First-principles data

Formula & Space group & System & Theory & Remark & Result & measured \\
\hline
monoclinic Mn$_3$Pd$_7$ intermetallic & C2/m, monoclinic & (510) slab & RPBE & on (510), next to Mn and Pd & RPBE energy barrier for O$_2$ dissociation from the molecularly adsorbed state 0.714 eV; final-state energy E$_{FS}$ for O$_2$ dissociation (adjacent fragments, RPBE) -2.99 eV & - \\
4H-barium rhodate & P6$_3$/mmc, hexagonal & - & r2SCAN meta-GGA & - & mass per unit volume 6.94 g/cm3; signed distance to the hull of all other phases (positive above) 16 meV per atom; cohesive energy 5.03 eV atom⁻¹; N(E$_F$) 0.49 per eV per atom & - \\
Lu3Ga5O12 & Ia-3d & - & HSE06 hybrid DFT & - & calculated smallest direct band-gap energy E$_g$,dir 5.19 eV; calculated energy gap including spin-orbit interaction 5.18 eV; mass per unit volume 7.81 g/cm3; signed distance to the hull of all other phases (positive above) -25 meV per atom & optical gap 5.53 eV (295 K, absorption onset) \\
orthorhombic KPtSn$_2$ intermetallic & Cmcm, orthorhombic & - & r2SCAN meta-GGA & - & total magnetic moment per atom 0.00 μB per atom & - \\
(113)-oriented tetragonal palladium gallium arsenide Pd$_5$GaAs surface & P4/mmm, tetragonal & - & r2SCAN meta-GGA & - & γ$_{surf}$ 1.38 J/m2 & - \\
rhombohedral LaAlO3 & R-3c & - & evGW0 & - & calculated E$_{gap}$ 6.44 eV & band gap 5.6 eV (single crystal, optical measurement) \\
SiP2O7 & P63/m & interstitial H & derived from the study of a defect (r2SCAN, against HSE06's band edges), and from the study of self-trapping (r2SCAN, with the carrier's self-interaction removed) & - & energy cost of replacing a hole with a proton -1.13 eV & - \\
monoclinic Cs$_2$SnBi$_2$ intermetallic & C2/m, monoclinic & - & r2SCAN+rVV10 & - & E$_f$ -0.41 eV atom⁻¹ & - \\
rhombohedral InAsTe$_3$ & R3m, rhombohedral & - & HSE06 hybrid DFT & - & calculated smallest direct band-gap energy E$_g$,dir 1.11 eV; calculated energy gap including spin-orbit interaction 0.42 eV & - \\
orthorhombic KGeON & Pca2$_1$, orthorhombic & - & r2SCAN meta-GGA & - & mass per unit volume 3.88 g/cm3; signed distance to the hull of all other phases (positive above) -66 meV per atom; cohesive energy 4.26 eV atom⁻¹ & - \\
La2MgO2Se2 & Ibam & - & r2SCAN meta-GGA & - & modulus of rigidity 31 GPa; elastic modulus 79 GPa & - \\
chalcopyrite silver indium sulfide & - & - & HSE06 with spin-orbit coupling where it matters, at 300 K & - & hole density-of-states effective mass (HSE06) 0.92 m0 & - \\
CaMg8Hg3Zn4S16 & I-4m2 & - & r2SCANh & - & average volume per atom 22.8 Å^3/atom & - \\
monoclinic erbium osmium bromide Er$_4$OsBr$_4$ & C2/c, monoclinic & - & r2SCAN meta-GGA & 4f moments left out & total magnetic moment per atom 0.00 μB per atom & - \\
hexagonal YIr$_3$Ga$_2$ intermetallic & P6/mmm, hexagonal & (11-21) slab & r2SCAN meta-GGA & - & vacuum work function 4.63 eV & - \\
(001)-oriented tetragonal scandium platinum antimonide ScPt$_6$Sb surface & P4/mmm, tetragonal & - & r2SCAN+rVV10 & - & γ$_{surf}$ 1.71 J/m2 & - \\
monoclinic Ba$_2$SiTe$_4$ & P2$_1$/m, monoclinic & - & r2SCAN meta-GGA & - & clamped-ion permittivity ε$_∞$ computed with the r2SCAN functional 6.89 & - \\
tetragonal Li$_2$CdSn$_2$ intermetallic & I4$_1$/amd, tetragonal & - & r2SCAN+rVV10 & - & E$_f$ -0.29 eV atom⁻¹ & - \\
LaNi2As2 & P4/nmm & (112) surface & r2SCAN meta-GGA & on (112), with the saddle 0.01 eV below the gas & ΔE‡_diss from CO$_2$(g) (r²SCAN) 0.00 eV & - \\
orthorhombic dysprosium bismuth selenide DyBiSe$_3$ & Pnma, orthorhombic & - & DD-RSH-CAM & 4f levels left out & offset of the lowest direct gap above the band gap calculated with DD-RSH-CAM 0.02 eV & - \\
triclinic barium lanthanum chromium fluoride Ba$_8$LaCr$_7$F$_{40}$ & P1, triclinic & gap: own, wavelength: 589, thickness: 500 & r2SCAN+U with independent particles and r2SCAN+U's gap, at 589 nm & - & refractive index at 589 nm (for photon energies below the direct gap) 1.64; Δn at 589 nm (for hν < direct E$_g$) 0.021 & - \\
rhombohedral MgNi$_7$C$_{32}$O$_{32}$ & R3, rhombohedral & without spin polarization & r2SCAN+rVV10 & - & calculated smallest direct band-gap energy E$_g$,dir 0.27 eV & - \\
orthorhombic bismuth iron oxide Bi$_3$FeO$_6$ & Cmc2$_1$, orthorhombic & - & r2SCAN+U & - & mass per unit volume 8.38 g/cm3; signed distance to the hull of all other phases (positive above) 70 meV per atom & - \\
cubic Hf$_2$MoIn intermetallic & Fm-3m, cubic & (110) slab & r2SCAN meta-GGA & - & vacuum work function 4.46 eV & - \\
Y2Ir3Al & R-3m & - & r2SCAN meta-GGA & - & average volume per atom 17.8 Å^3/atom & - \\
orthorhombic indium gallium sulfide InGaS$_3$ & Cmc2$_1$, orthorhombic & neutral S vacancy, in the sulfur-rich limit & r2SCAN+rVV10 & - & E$_{form}$ 2.41 eV & - \\
orthorhombic yttrium manganese sulfide Y$_2$MnS$_4$ & Cmc2$_1$, orthorhombic & - & r2SCAN+rVV10 & - & average volume per atom 21.3 Å^3/atom & - \\
KTbTe2 & R-3m & - & HSE06 hybrid DFT & 4f levels left out & calculated E$_{gap}$ 1.96 eV & - \\
orthorhombic NaLi$_2$AsO$_4$ & Pmn2$_1$, orthorhombic & - & r2SCAN meta-GGA & - & average volume per atom 11.4 Å^3/atom & - \\
Co3PbSn5 & C2/m & (010) surface & r2SCAN meta-GGA & - & γ$_{surf}$ 0.94 J/m2 & - \\
(001)-oriented tetragonal zirconium tantalum nitride ZrTaN surface & P4/nmm, tetragonal & - & the study of adsorption in HSE06 (starting from r2SCAN's structures) & - & HSE06 adsorption energy of CO -0.697 eV & - \\
perovskite calcium titanate & Pnma, orthorhombic & Ga-on-Ti substitution & the study of a defect (r2SCAN, against HSE06's band edges) & - & ΔE$_f$ of the defect at midgap under optimal growth conditions for its formation 0.24 eV; mid-gap defect formation energy minimised over sites and allowed chemical potentials 0.24 eV & - \\